Calculated properties

Compound, Space group, Method, Remark, Formation energy [eV/atom], measured
B6La, Pm-3m, rev-vdW-DF2, -, -0.57, formation enthalpy -400 kJ/mol (cubic hexaboride)
MnI2, P-3m1, B3LYP, it relaxed far from the starting structure, -0.94, formation enthalpy -59.3 kcal/mol (298 K)
As2U, P4/nmm, BEEF-vdW, -, -0.69, formation enthalpy -251 kJ/mol (298 K)
Mn3S12Sb4Sm2, C2/m, DFT-LDA, -, -0.76, -
PdZr, Cmcm, PBE+D3, -, -0.65, PdZr (Cm): formation enthalpy -122.6 kJ/mol (high-temperature mixing calorimetry at 1400 K)
Bi4Pb7Se13, C2/m, optB86b-vdW, -, -0.48, -
chalcopyrite AgGaSe2, I-42d, vdW-DF3-opt2, -, -0.40, "formation enthalpy -239.4 kJ/mol (298 K, EMF)"
AlB2-type B2Nb, P6/mmm, rev-vdW-DF2, -, -0.74, "formation enthalpy -60 kcal/mol, or -0.867 eV/atom (298 K)"
D019 YAl3, P63/mmc, HSE06+D3, -, -0.51, formation enthalpy -185.6 kJ/mol (Calvet calorimetry)
CsHO, Cmc2_1, revTPSS, -, -1.22, CsHO (Cmcm): formation enthalpy -97.2 kcal/mol (298 K)
Cr2O8Sr3, R-3m, RPBE, -, -2.36, -
RuB2-type B2Os, -, revTPSS, -, -0.22, -